Computed values

When rhenium triboride in R-3m, No. 166 (+1.5% equibiaxial strain in (0001)) is calculated with PBEsol, the volume per atom is 9.2 A^3/atom.
When TiSiP in P4/nmm is calculated with HSE06, the volume per atom is 14.4 A^3/atom.
We ran PBEsol on NaAc$_2$FeSe$_6$ in Fm-3m, No. 225 and found that its volume per atom is 23.7 A^3/atom.
We ran SevenNet-0 (machine-learned potential) on BaTi2SnO6 in P4/mmm and found that its volume per atom is 12.7 A^3/atom.
When BiInCs$_{2}$I$_{6}$ in Fm$\bar{3}$m, No. 225 is calculated with PBEsol, the volume per atom is 47.4 A^3/atom.
We ran r2SCAN on CuAgCdGeSe$_2$Te$_2$ in P1, No. 1 and found that its volume per atom is 27.4 A^3/atom.
When Cu$_2$SnBi in P3m1, No. 156 is calculated with PBEsol, the volume per atom is 19.6 A^3/atom.
We ran r2SCAN on BeCd4S5 in I-4 (+0.75% biaxial strain in the (001) plane) and found that its volume per atom is 22.8 A^3/atom.
We ran r2SCAN on Ba2Al2O5 in Immm and found that its volume per atom is 22.5 A^3/atom.
When CI$_2$Se$_4$ in Pna2$_1$, No. 33 is calculated with r2SCAN+D3(BJ) (remark: doubtful: it relaxed to a cell whose proportions differ from the given one's by over 8%), the volume per atom is 30.2 A^3/atom.
When MgAuP in P6$_3$/mmc, No. 194 is calculated with MACE-MPA-0 (machine-learned potential), the volume per atom is 18.4 A^3/atom.
When Ni$_4$Cu$_5$Al$_3$ in P3m1, No. 156 is calculated with MACE-MPA-0 (machine-learned potential), the volume per atom is 11.9 A^3/atom.
When ordered SrMg$_{0.5}$Hg$_{1.5}$ in Cm, No. 8 is calculated with MACE-MPA-0 (machine-learned potential), the volume per atom is 29.7 A^3/atom.
We ran PET-MAD-S 1.6 (machine-learned potential) on Mg$_4$Pd$_3$Zn in R-3m, No. 166 and found that its volume per atom is 16.0 A^3/atom.
When ordered Mo$_{0.5}$W$_{0.5}$Cr$_5$ in P-1, No. 2 is calculated with HSE06, the volume per atom is 12.0 A^3/atom.
When neptunium in P4/nmm, No. 129 is calculated with PBEsol, the volume per atom is 17.7 A^3/atom. In experiments on Np (Pnma), the volume is 19.22 Å³/atom (diffraction).
We ran vdW-DF3-opt2 on Ag$_6$CdGa in P4/mmm, No. 123 and found that its volume per atom is 17.4 A^3/atom.
We ran PBEsol on Cu6SnMoS8 in F-43m and found that its volume per atom is 19.2 A^3/atom.
When Ag$_2$HfS$_2$Se in C2/m, No. 12 is calculated with r2SCAN, the volume per atom is 22.7 A^3/atom.
We ran HSE06 on CaAuF5 in P-1 and found that its volume per atom is 18.6 A^3/atom.
When BaIn$_2$O$_4$ in R-3m, No. 166 is calculated with LDA, the volume per atom is 16.8 A^3/atom. In the lab, BaIn2O4 (P21/c) shows a volume of 14.68 Å³/atom (diffraction).
When SrPbW$_2$O$_8$ in I-4, No. 82 is calculated with PET-MAD-S 1.6 (machine-learned potential), the volume per atom is 14.8 A^3/atom.
When HfZrAl in P6$_3$/mmc, No. 194 is calculated with TPSS, the volume per atom is 19.9 A^3/atom.
We ran r2SCAN on Pt$_2$AsN$_3$ in P2$_1$, No. 4 and found that its volume per atom is 12.7 A^3/atom.
We ran rev-vdW-DF2 on In$_2$B$_2$N$_3$P in R3m, No. 160 and found that its volume per atom is 11.8 A^3/atom.
We ran PBEsol on RuNi$_5$ in Amm2, No. 38 (+1.2% equibiaxial strain in (010)) and found that its volume per atom is 11.1 A^3/atom.
When Al$_4$NP$_2$Sb in Ima2, No. 46 is calculated with PBEsol, the volume per atom is 19.2 A^3/atom.
When Gd2C in R-3m (-1% uniaxial strain along [0001]) is calculated with PBEsol, the volume per atom is 22.5 A^3/atom.
When TaNbN in Cm, No. 8 (-1.5% equibiaxial strain in (001)) is calculated with PET-OMAD-S (machine-learned potential), the volume per atom is 13.0 A^3/atom.
We ran HSE06 on Mn$_6$S$_4$SeTe in Cm, No. 8 (remark: not the ground state) and found that its volume per atom is 25.0 A^3/atom.
When MnRhAgSn in F-43m, No. 216 is calculated with BLYP, the volume per atom is 17.9 A^3/atom.
When fcc argon (at 4 GPa) is calculated with r2SCAN+D3(BJ) (remark: doubtful), the volume per atom is 26.0 A^3/atom.